| Crystal | Symmetry | Case | Method | Remark | Ionization potential [eV] | experiment |
|---|---|---|---|---|---|---|
| InGa2Al2Sb5 | R3m | (11-20) surface, 8.9 Å film | HSEsol | - | 5.1 | - |
| rhombohedral GeSe | R3m | (11-20) surface, 9.8 Å film | PBEsol | - | 4.7 | GeSe (orthorhombic (GeS-type, Pnma)): ionisation energy 5.47 eV (photoemission) |
| SrCo₂As₂ (101) | I4/mmm | 3.8 Å thick layer | PBE | - | 4.4 | - |
| indium gallium zinc oxide (112̄0) | R3m | 6.7 Å thick layer | PBE0+D4 | - | 7.7 | - |
| wolframite indium orthoniobate (001) | - | 5.2 Å thick layer | HSE06@PBE | - | 8.2 | - |
| rutile tin(IV) oxide (100) | - | 11.9 Å thick layer | HSE06@PBE | - | 9.3 | SnO2 (P42/mnm): ionisation energy 7.9 eV (valence band maximum relative to vacuum) |
| AlH3 | Pnnm | (010) surface, 7.3 Å film | HSE06+D3(BJ) | doubtful: the cells may differ in a second way, such as a distortion that only some of them made, so their differences needn't come from the stated change | 7.8 | - |
| Ge7C | Cm | (010) surface, 9.5 Å film | r2SCAN | - | 4.6 | - |
| InGaAl₂N₄ (112̄0) | P3m1 | 4.9 Å thick layer | AM05 | - | 5.2 | - |
| beta-gallium monoselenide | - | 2D form, 2-layer | HSE06@PBE | - | 5.9 | GaSe (P-6m2): ionisation energy 5.4 eV (ultraviolet photoemission in ultrahigh vacuum) |
| gallium mononitride | - | film with its surfaces parallel to the (110) planes, roughly 8 angstroms thick | PBE | - | 5.7 | - |
| hexagonal trisodium antimonide (0001) | P6₃/mmc | 18.9 Å thick layer | LDA | - | 3.0 | Na3Sb (P63/mmc): ionisation energy 3.1 eV (film, photoelectric threshold energy, photoemission threshold) |
| MgCoF4 | Cmmm | (010) surface, 6.6 Å film | PBEsol | - | 5.3 | - |
| CsI | Fm-3m | (001) surface, 3.8 Å film | r2SCAN | - | 5.6 | CsI (Pm-3m): ionisation energy 6.4 eV (photoemission threshold) |
| SnBiSbTe₄ | - | 2D form | HSE03 | doubtful | 5.1 | - |
| Zn₂SeTe (112̄0) | P3m1 | 4.1 Å thick layer | PBEsol | - | 5.8 | - |
| InGa₅As₆ (010) | Cm | 12.2 Å thick layer | PBE0@PBE | - | 5.6 | - |
| CaCd₂As₂ (112̄0) | P3̄m1 | 6.7 Å thick layer | PBE+D3 | - | 4.4 | - |
| Li2VAlO4 | Pmmn | (100) surface, 4.0 Å film | PBEsol | - | 2.7 | - |
| dipotassium hexafluorotitanate (101̄0) | P3̄m1 | 20.2 Å thick layer | PBE | - | 7.4 | - |
| YBi₂SbS₆ | Cm | 2D form, 2-layer | vdW-DF-C09 | doubtful | 5.6 | - |
| Sb2Se3 | Pnma | sheet, 4 layers | PBE+D3(BJ) | - | 5.0 | Sb2Se3 (orthorhombic, Pbnm setting, Pnma): ionisation energy 5.13 eV ((100) face, XPS valence band edge and secondary electron cut-off) |
| SnSi₃ (112̄0) | R3m | H-terminated 6.1 Å slab | PBEsol | - | 4.7 | - |
| rhombohedral chromic bromide | - | 2D form, 1L | rev-vdW-DF2 | - | 6.4 | - |
| SnSiO₄ (100) | P4̄2₁m | 6.8 Å thick layer | PBE+D3 | - | 7.8 | - |
| Zn₅S₃Se₂ (112̄0) | R3m | 7.7 Å thick layer | PBE+D3 | - | 6.1 | - |
| cinnabar-type mercury(II) selenide (101̄0) | P3₁21 | 13.5 Å thick layer | HSE06@PBE | - | 6.3 | HgSe (F-43m): ionisation energy 5.8 eV (photoelectric threshold) |
| Sn₃SiGe₂C₆ (010) | Cm | 15.3 Å thick layer | r2SCAN | - | 5.1 | - |
| In2Ga2AlSb5 | R3m | (11-20) surface, 4.5 Å film | r2SCAN | - | 5.1 | - |
| diantimony tritelluride | R3̄m | 2D form, 3-layer | r2SCAN+rVV10 | - | 4.6 | - |
| Al₂PAs (112̄0) | R3m | 5.9 Å thick layer | HSE06 | - | 5.9 | - |
| antifluorite K2Se | Fm-3m | (111) surface, 8.6 Å film | HSE06@PBE | - | 4.0 | - |